First-principles data

| compound | space group | case | method | remark | result | measured |
|---|---|---|---|---|---|---|
| IrRu8 intermetallic | I4/mmm | - | PBEsol | - | B0 348 GPa | - |
| Ag2Al5 intermetallic | C2/m | - | r2SCAN | - | D(E) averaged from about 0.2 eV below to about 0.2 eV above EF 0.354 states/eV per atom | - |
| CuAg3Hg2Si2S8 | P1 | under 0.5 GPa pressure | PBEsol | - | mean atomic volume 20.7 Å^3/atom | - |
| CsCl-type CoFe | - | under uniaxial strain of -0.8% in the [001] direction | EAM (force field) | - | mean atomic volume 11.4 Å^3/atom | unstrained CoFe (Pm-3m): volume 11.66 Å³/atom (diffraction) |
| lead oxide Pb3O4 | Pbam | under 9 GPa pressure | SevenNet-l3i5 (machine-learned potential) | - | mean atomic volume 15.3 Å^3/atom | Pb3O4 (P42/mbc) at ambient pressure: volume 18.20 Å³/atom (293 K, diffraction) |
| tantalum tungsten molybdenum carbide TaWMo2C4 | P3m1 | under 4.5 GPa pressure | PBEsol | - | mean atomic volume 10.3 Å^3/atom | - |
| Ni7Sn intermetallic | P-6m2 | - | PBEsol | - | net magnetization 0.28 μ_B/atom | - |
| niobium molybdenum nitride Nb2Mo3N5 | P-6m2 | - | vdW-DF3-opt1 | - | D(E) averaged from about 0.2 eV below to about 0.2 eV above EF 0.421 states/eV per atom | - |
| Li2InAlSSe3 | P1 | - | SCAN | - | theoretical lowest direct band-gap energy E_dir 2.823 eV | - |
| Zr8V intermetallic | I4/mmm | - | r2SCAN | - | lattice constant a 11.11 angstrom; length of lattice vector c 3.205 angstrom; volumetric mass density 6.551 g/cm3; avg. NN distance rNN 2.976 angstrom; smallest first-neighbour distance of zirconium 2.902 angstrom; distance from Zr to its farthest first-shell neighbor 3.421 angstrom | - |
| Ag7Pb | Fm-3m | - | HSE06 | doubtful: the k-mesh, or the interpolation on it, may be too coarse | D(E) averaged from about 0.2 eV below to about 0.2 eV above EF 0.278 states/eV per atom | - |
| ordered InSe1.25S0.75 | Cm | Cm ordered phase, 44% dissimilar pairs | DD-RSH-CAM | - | theoretical energy gap 1.15 eV | - |